Simulation summary

Crystal & Symmetry & System & expt. & Theory & Remark & Calculated band gap [eV] \\
\hline
NiWO4 & P2/c & +3% uniaxial strain along [100] & NiWO4 (P2/c): optical gap = 3.0 eV (from a Tauc plot that assumes an indirect gap, at room temperature, by optical absorption, on a platelet of compacted powder) & BLYP & not the ground state & 0.63 \\
Al3 N1 O3 & #166 & uniaxial [0001] strain of +2% & - & HSE06@PBE & - & 5.69 \\
Al3 C4 Ta2 & #194 & - & - & r²SCAN & - & 0.00 \\
Al1 Co2 Mo1 & #225 & uniaxial [001] strain of -1.5% & - & r²SCAN & - & 0.00 \\
beta-quartz germania & - & at a pressure of 6 GPa & GeO2 (rutile, P42/mnm) at ambient pressure: band gap = 4.68 eV & r²SCAN & - & 4.05 \\
ordered Ga$_{0.5}$Al$_{1.5}$O$_3$ & #146 & +0.8% equibiaxial strain in (0001) & Ga0.5Al1.5O3 (alloy, R-3c): band gap = 7.88 eV (film, XPS energy-loss onset) & HSE06@PBE & - & 6.09 \\
Cd6SSe5 & P3m1 & - & - & HSEsol & - & 1.52 \\
Ag2 Au1 In2 & #41 & at a pressure of 8 GPa & - & GGA-PBEsol & - & 0.00 \\
Pb2 Se3 Sn1 & #164 & at a pressure of 2 GPa & Pb2 Se3 Sn1 (alloy, Fm-3m): band gap = 0.1 eV (film, doped, 2 K, infrared Landau-level magneto-spectroscopy) & LAK & - & 0.51 \\
Ge4 Mo1 Ti1 & #13 & - & - & BLYP & - & 0.00 \\
Cr1 Nb1 S4 & #187 & - & - & revTPSS & doubtful & 0.00 \\
ordered PtGe$_{0.25}$Si$_{0.75}$ & #6 & +2.4% (100) biaxial strain, out-of-plane dimension fixed & - & LDA & - & 0.00 \\
C5 N8 Sn1 & #82 & - & - & GGA-PBEsol & - & 1.03 \\
ordered SnS$_{1.5}$Se$_{0.5}$ & - & 2D slab, in-plane strain: +3%, biaxial & - & rSCAN & - & 1.51 \\
Mg2C & Fm-3m & -2.4% uniaxial strain along [001] & - & PBE0@PBE & - & 1.94 \\
Al2AsSb & R3m & -4.5% uniaxial strain along [0001], other dimensions held & - & HSE06@PBE & - & 1.16 \\
Cd2 Mn2 Se1 Te3 & #8 & +4.5% equibiaxial strain in (001) & - & GGA-PBEsol & - & 0.00 \\
KAg2AsO4 & I-42m & +3% uniaxial strain along [110], other dimensions held & - & r²SCAN & - & 0.59 \\
rock-salt SrTe & Fm-3m & +1.6% biaxial strain in the (001) plane & unstrained SrTe (Fm-3m): smallest direct gap = 3.6 eV (optical spectroscopy) & LDA & - & 1.47 \\
Ag1 Cl1 La1 N1 & #160 & - & - & HSE06@PBE & - & 2.70 \\
Ag1 Bi1 Br4 & #10 & at a pressure of 1 GPa & - & GGA-PBE & - & 1.41 \\
Li1 Nb1 S3 & #161 & -3% equibiaxial strain in (0001) & - & PBE0@PBE & - & 2.29 \\
MnP-type PdGe & Pnma & -1.5% uniaxial strain along [001] & - & r2SCAN+rVV10 & - & 0.00 \\
SnGe2O6 & C2/c & - & - & HSE06@PBE & - & 4.07 \\